| Formula | Space group | System | Method | Calculated smallest valence-to-conduction band gap at the same k-point [eV] | measured |
|---|---|---|---|---|---|
| InGaAl2O6 | Cm | +3% biaxial strain in the (010) plane, other dimensions held | HSE06@PBE | 4.251 | - |
| tausonite (strontium titanium oxide) | - | -0.5% equibiaxial strain in (001) | DFT-HSE06 | 3.640 | unstrained SrTiO3 (perovskite, Pm-3m): smallest direct gap = 3.75 eV (ellipsometry) |
| β-cuprous mercuric iodide | I-42m | ε_[110] = -2.4%, uniaxial | DFT-PBEsol | 0.473 | Cu2HgI4 (I-42m): band gap = 1.96 eV (film, optical measurement) |
| 4H-germanium carbide | - | +2% equibiaxial strain in (0001), other strain components zero | GW (G0W0 from PBE) | 3.463 | - |
| TiSiC2 | R3m | +2% equibiaxial strain in (0001) | GW (G0W0 from PBEsol) | 2.018 | - |
| magnesium aluminum oxide | Imma | +1.2% equibiaxial strain in (010) | PBE0@PBE | 6.906 | - |
| Na4BaS2I2 | P4/mmm | - | HSE06@PBE | 2.988 | - |
| cubic rubidium hexabromostannate(IV) | - | +1% equibiaxial strain in (110) | HSE06@PBE | 2.325 | - |